With DFT (r2SCAN), we obtain for MoFeSi in Pnma a maximum atomic magnetic moment μ_max of 2.43 μB, a volume magnetization μ_0M of 0.00 T, a magnitude of the spin polarization at the Fermi level of 0.00 % and a min(E_non-FM) − E_FM of -31 meV per magnetic atom.

Calculations on CaHfN2 (calcium hafnium nitride) in R-3m, rhombohedral with hybrid DFT (HSE06) yield a calculated E_g (direct) of 2.33 eV and a calculated band gap in the presence of spin-orbit coupling of 1.40 eV.

Calculations on laitakarite (Bi4Se3) in R-3m with HSE06 with spin-orbit coupling yield a decrease in the HSE06 bandgap on including SOC of 0.00 eV.

Calculations on the (112) facet of ScInS3 (scandium indium sulfide) in I4_1/amd, tetragonal with DFT (r2SCAN) yield a γ_surf of 0.50 J/m2.

As measured, Bi2Al4O9 (Pbam) has a bulk modulus of 122 GPa (synchrotron powder XRD in diamond anvil cell). With the RPA on the bulk modulus (on r²SCAN's orbitals), we obtain for Bi2Al4O9 (bismuth aluminum oxide) in Pbam, orthorhombic a bulk modulus K calculated within the RPA of 120.7 GPa.

With DFT (r2SCAN), we obtain for lithium magnesium orthophosphate in Cmcm, orthorhombic a calculated band gap of 6.23 eV.

With the RPA on formation and cohesion (on r²SCAN's orbitals), we obtain for SrAl2As2O7 in R-3, rhombohedral a RPA cohesive energy of 5.18 eV per atom.

With DFT (r2SCAN), we obtain for Sr2Fe2Sn2N (strontium iron tin nitride) in C2/m, monoclinic a V/N of 22.4 Å³/atom.

With r²SCAN+U, we obtain for Cu3SiO4 in P4/n, tetragonal a bulk modulus B_0 of 140 GPa.

Calculations on Fe3B2 (iron boride) in P4/mbm, tetragonal (compare: mixture) with DFT-PBEsol yield a GGA-PBEsol atomic volume of 8.36 Å³/atom, a formation energy calculated with the PBEsol functional of -0.335 eV per atom and a maximum local magnetic moment (PBEsol) of 1.79 μB.

Calculations on Co8Pt3 in I4/mmm with DFT (r2SCAN) yield a magnetic moment of 1.51 Bohr magnetons per atom.

Calculations on Rb2S3 in Cmc21 (light: sun, lifetime: 1, gap: HSE06, bands: semilocal, shift: 0.31) with AMSET (on r²SCAN's bands) (remark: with an input set by hand) yield an electron mobility μ_n in the solar cell of 10.8 cm²/Vs and a hole mobility in the cell of 0.6 cm²/Vs.